Simulation summary

Calculations on CClN [I4mm] with HSE06+D3 yield a volume of 25 Å³ per atom. Experimentally, CClN (Pmmn) has a volume of 21.63 Å³/atom (diffraction).

Calculations on BiTeS [C2/m] (+2% biaxial strain in the (001) plane) with PET-OMAD-S (machine-learned potential) yield a volume of 31 Å³ per atom.

Calculations on Bi<sub>2</sub>Sc<sub>2</sub>TeSe [P4mm] (-1% biaxial strain in the (100) plane) with HSE03 yield a volume of 26 Å³ per atom.

With PET-MAD-S 1.6 (machine-learned potential), we obtain for ZnMg<sub>5</sub>Se<sub>3</sub>Te<sub>3</sub> [P3m1] a volume of 29 Å³ per atom.

With MACE-MPA-0 (machine-learned potential), we obtain for Hf2SSeTe2 [Pmm2, no. 25] (P = 2 GPa) a volume of 28 Å³ per atom.

With r2SCAN+rVV10, we obtain for CuCoTa<sub>2</sub> [I4/mmm] a volume of 14 Å³ per atom.

Calculations on Zn<sub>4</sub>Cu<sub>3</sub>Ag [P4/mmm] with r2SCAN+D3(BJ) yield a volume of 13 Å³ per atom.

With EAM (force field), we obtain for Al<sub>5</sub>CoTi<sub>2</sub> [P4/mmm] (at 1.5 GPa) a volume of 16 Å³ per atom.

With PET-OMAD-S (machine-learned potential), we obtain for V<sub>2</sub>Mo<sub>2</sub>C<sub>3</sub> [R3m] a volume of 10 Å³ per atom.

With GFN1-xTB (tight binding), we obtain for C3Si7 [Cm] (+2.4% biaxial strain in the (001) plane) a volume of 15 Å³ per atom.

Calculations on AgBaSbO<sub>4</sub> [P-42c] with r2SCAN yield a volume of 23 Å³ per atom.

With OFR2, we obtain for PtZn3 [I4/mmm] a volume of 14 Å³ per atom.